DFT results

[PBE0] cubic niobium cobalt germanide (NbCoGe) in F-43m: atomic volume = 14.9 Å³ per atom
[r²SCAN] hexagonal lead iodide (PbI2) in P6_3/mmc: atomic volume = 44.5 Å³ per atom [experiment: PbI2 (R-3m): volume = 41.84 Å³/atom (diffraction)]